Compound; Space group; System; Functional; Mean atomic volume [A^3/atom]; measured
orthorhombic Ge2Pt; Pnnm; -; PBEsol; 17.4; volume 17.39 Å³/atom (diffraction)
orthorhombic NbSi; Pnma; -; r2SCAN; 15.4; -
Sr3Ga2O6; Pbcn; -; r2SCAN; 18.2; -
orthorhombic Al2BaSe4; Cccm; -; r2SCAN+rVV10; 28.6; -
tetragonal La2O2Si; I4/mmm; -; r2SCAN+rVV10; 22.1; -
B3 MgS; -; -; HSE06; 22.7; MgS (Fm-3m): volume 17.61 Å³/atom (diffraction)
Zr5C4O; R-3m; -; r2SCAN; 12.9; -
tetragonal AgF4Y; P4/mmm; -; PBE0; 14.5; -
tetragonal CaCdSe2; P4/nmm; -; r2SCAN+rVV10; 24.2; -
orthorhombic Na2O7Si2Zn2; Ama2; -; HSE06; 12.5; -
tetragonal Al8Mn4Tb; I4/mmm; -; r2SCAN; 15.5; -
rhombohedral Pd4Y3; R-3; spin-unpolarized; r2SCAN; 20.6; -
Li3Ho5S8; R-3m; -; r2SCAN; 20.0; -
monoclinic ClH3Li4O3; P2_1/m; -; r2SCAN+rVV10; 10.7; -
cubic ordered Mg0.5Zn0.5Co2; F-43m; -; r2SCAN; 12.7; -
tetragonal Bi2CrTi4; I4/mcm; -; r2SCAN+rVV10; 19.9; -
monoclinic BRbSe3; P2_1/c; -; r2SCAN; 27.7; volume 26.77 Å³/atom (diffraction)
tetragonal CaGeN2; I-42d; -; r2SCAN; 13.2; -
monoclinic (CH7N4)2(C3H2N8); P2_1; -; r2SCAN; 9.0; volume 8.89 Å³/atom (153 K, diffraction)
tetragonal CoGa3; P4_2/mnm; -; r2SCAN; 15.3; volume 15.60 Å³/atom (diffraction)
tetragonal O4PdS; P4_2/m; -; r2SCAN; 13.7; -
tetragonal CLa; I4/mmm; -; r2SCAN+rVV10; 20.2; -
VAs; Cmcm; -; r2SCAN; 16.4; -
cubic AsSc4Se3; Pm-3m; -; r2SCAN; 20.3; -
tetragonal B2CrMo2; P4/mbm; -; r2SCAN; 10.6; -
berlinite AlPO4; P3121; -; HSE06; 13.4; volume 12.88 Å³/atom (298 K, diffraction)
LiGaGe-type LiSbZn; -; -; r2SCAN; 20.2; -
tetragonal AuBiTl3; P4_2/mnm; -; r2SCAN; 29.2; -
hexagonal Hg2Yb; P6/mmm; -; r2SCAN; 24.3; Hg2Yb (P-3m1): volume 24.45 Å³/atom (diffraction)
MgHg2Se3; Cc; -; r2SCANh; 28.2; -
rhombohedral SSb4Te2; R-3m; -; vdW-DF-cx; 29.4; -
Fe4Ir; I4/m; -; r2SCAN; 12.4; -